crystal, symmetry, system, method, remark, result, measured
C22H24S2, P-1, at 2 GPa, LDA, doubtful: the result may owe much to the strain of another method's geometry, average electron effective mass 3.91 m_e, -
orthorhombic BeCu2PbSe4, Ama2, -, PBEsol, -, cell volume per atom 22.1 Å³/atom, -
monoclinic PtTaF6, C2/m, "-3.6% biaxial strain in the (100) plane, other dimensions held", TASK, -, electronic density of states near the Fermi level (within about 0.2 eV) 0.468 states/eV per atom, -
cubic ZrRuFePb, F-43m, -, PBEsol, -, C44 88.32 GPa; ν (Hill average) 0.301; longitudinal wave speed cL in a polycrystal 5.078 km s⁻¹; polycrystalline transverse sound velocity 2.711 km s⁻¹; ΘD (elastic) 356.5 K, -
R-niobium(V) oxide, -, -2% biaxial strain in the (010) plane, r²SCAN, -, harmonic mean of the directional hole effective masses 1.889 m_e; strain-induced change in total energy 11.33 meV atom⁻¹; avg. in-plane stress (+ = tension) -6.499 GPa, -
Co3Sn2Pd2Ni, P-4m2, -, PBEsol, -, enthalpy of formation -0.09 eV/atom, -
hexagonal Hg2NCl, P63/mmc, -, r²SCAN, -, harmonic mean of the directional hole effective masses 1.001 m_e, -
CoGa2S4, P-3m1, -, r2SCAN+rVV10, -, cell volume per atom 19.0 Å³/atom, -
Fe2Co2Ni3, Cmmm, -, PBEsol, -, enthalpy of formation 0.02 eV/atom, -
orthorhombic Ag2ScSbSe4, Cmme, -, PET-MAD-S 1.6 (machine-learned potential), -, VRH shear modulus G 21.71 GPa; Young's modulus (Voigt–Reuss–Hill average) 58.74 GPa; ν (Hill average) 0.353; longitudinal wave speed cL in a polycrystal 3.898 km s⁻¹; polycrystalline transverse sound velocity 1.857 km s⁻¹; ΘD (elastic) 218.6 K, -
monoclinic C6H6IN, P21/m, -, rVV10, -, calculated Eg (direct) 3.404 eV, -
3R-gallium(II) selenide, -, +0.8% uniaxial strain along [1-100], LDA, -, calculated energy gap 0.63 eV, unstrained GaSe (R3m): band gap 2.0 eV